Q: What does PET-OMat-S (machine-learned potential) give for RuNiTi2 (space group P4/mmm)?
A: The elastic constant C44 is 62.59 GPa, the Poisson's ratio (Hill average) is 0.347, the longitudinal speed of sound in a polycrystal is 5.818 km/s, the transverse speed of sound in a polycrystal is 2.816 km/s and the elastic Debye temperature is 389.8 K.

Task: estimate the PET-MAD-S 1.6 (machine-learned potential) result for Nb3S4 (space group P63/m).
Answer: elastic constant C44 64.26 GPa, Poisson's ratio (Hill average) 0.245, longitudinal speed of sound in a polycrystal 5.612 km/s, transverse speed of sound in a polycrystal 3.263 km/s and elastic Debye temperature 400.1 K

Q: What does PET-OMat-S (machine-learned potential) give for Sn$_3$Hf$_3$N$_8$ (space group R$\bar{3}$m)?
A: The elastic constant C44 is 70.22 GPa, the Poisson's ratio (Hill average) is 0.306, the longitudinal speed of sound in a polycrystal is 5.719 km/s, the transverse speed of sound in a polycrystal is 3.022 km/s and the elastic Debye temperature is 421.8 K.

Measurements on Ru (P63/mmc) find a longitudinal speed of sound of 6728 m/s (polycrystal, 293 K) and a Debye temperature of 600 K (0 K). Measurements on Ru (hcp, P63/mmc) find a Poisson's ratio of 0.25 and a transverse speed of sound of 3740 m/s.
Task: estimate the DFT-PBEsol result for Ru (space group Fm-3m).
Answer: elastic constant C44 263.1 GPa, Poisson's ratio (Hill average) 0.261, longitudinal speed of sound in a polycrystal 6.953 km/s, transverse speed of sound in a polycrystal 3.952 km/s and elastic Debye temperature 552.2 K

Experiment gives unstrained La3Al (Pm-3m) a Debye temperature of 160 K (single crystal, calorimetric, T^3 term of the low-temperature heat capacity in 5 T).
Task: estimate the DFT (r2SCAN) result for La3Al (space group Pm-3m) (on the lattice of La3In).
Answer: elastic constant C44 20.75 GPa, Poisson's ratio (Hill average) 0.262, longitudinal speed of sound in a polycrystal 3.159 km/s, transverse speed of sound in a polycrystal 1.794 km/s and elastic Debye temperature 185.7 K

Q: What does PET-OMat-S (machine-learned potential) give for Mn6PtAl2 (space group P-62m)?
A: The elastic constant C44 is 20.44 GPa, the Poisson's ratio (Hill average) is 0.195, the longitudinal speed of sound in a polycrystal is 3.596 km/s, the transverse speed of sound in a polycrystal is 2.214 km/s and the elastic Debye temperature is 307.1 K.

Task: estimate the PET-OMat-S (machine-learned potential) result for NiMnC$_2$O$_6$ (space group R$\bar{3}$).
Answer: elastic constant C44 43.66 GPa, Poisson's ratio (Hill average) 0.291, longitudinal speed of sound in a polycrystal 6.823 km/s, transverse speed of sound in a polycrystal 3.701 km/s and elastic Debye temperature 570.0 K

As measured, Ta (Im-3m) has a C44 of 82 GPa (single crystal, 300 K).
Q: What does vdW-DF-cx give for Ta (elemental tantalum) (space group Im$\bar{3}$m)?
A: The elastic constant C44 is 81.36 GPa.

Experimentally, NiAl (Pm-3m) has a C44 of 112 GPa (B2, single crystal, 298 K).
Q: What does DFT-PBE give for B2 NiAl (space group Pm-3m)?
A: The elastic constant C44 is 119.0 GPa.

Task: estimate the MACE-MPA-0 (machine-learned potential) result for Nb$_3$CN$_2$ (space group P$\bar{3}$m1).
Answer: elastic constant C44 123.3 GPa, Poisson's ratio (Hill average) 0.387, longitudinal speed of sound in a polycrystal 7.390 km/s, transverse speed of sound in a polycrystal 3.172 km/s and elastic Debye temperature 477.3 K

Task: estimate the optB88-vdW result for AlIn$_2$PSb$_2$ (space group I$\bar{4}$m2).
Answer: elastic constant C44 31.89 GPa, Poisson's ratio (Hill average) 0.275, Vickers hardness (empirical estimate) 3.704 GPa, longitudinal speed of sound in a polycrystal 4.087 km/s, transverse speed of sound in a polycrystal 2.278 km/s and elastic Debye temperature 240.2 K

Q: What does DFT-PBEsol give for MgZnNF (space group P-6m2)?
A: The elastic constant C44 is 47.02 GPa.

Task: estimate the MACE-MPA-0 (machine-learned potential) result for MnCr$_3$NbTa (space group R3m).
Answer: elastic constant C44 55.56 GPa

Q: What does PET-OMat-S (machine-learned potential) give for Ti$_3$C$_2$Cr (space group P6$_3$/mmc)?
A: The elastic constant C44 is 76.22 GPa, the Poisson's ratio (Hill average) is 0.306, the longitudinal speed of sound in a polycrystal is 8.248 km/s, the transverse speed of sound in a polycrystal is 4.364 km/s and the elastic Debye temperature is 632.7 K.

Task: estimate the PET-OMat-S (machine-learned potential) result for PdAuZn2Ge2 (space group R3m).
Answer: elastic constant C44 8.13 GPa, Poisson's ratio (Hill average) 0.449, longitudinal speed of sound in a polycrystal 3.433 km/s, transverse speed of sound in a polycrystal 1.044 km/s and elastic Debye temperature 133.4 K

When unstrained GaAs (F-43m) is measured, the Poisson's ratio is 0.25, the longitudinal speed of sound is 5.24 km/s, the transverse speed of sound is 3.35 km/s (single crystal, 300 K, piezoelectrically active shear mode) and the Debye temperature is 360 K (300 K).
Task: estimate the PW91 result for GaAs (gallium monoarsenide) (space group P6$_3$mc) (using the InAs cell parameters) (remark: doubtful).
Answer: elastic constant C44 23.94 GPa, Poisson's ratio (Hill average) -0.007, longitudinal speed of sound in a polycrystal 3.560 km/s, transverse speed of sound in a polycrystal 2.526 km/s and elastic Debye temperature 263.5 K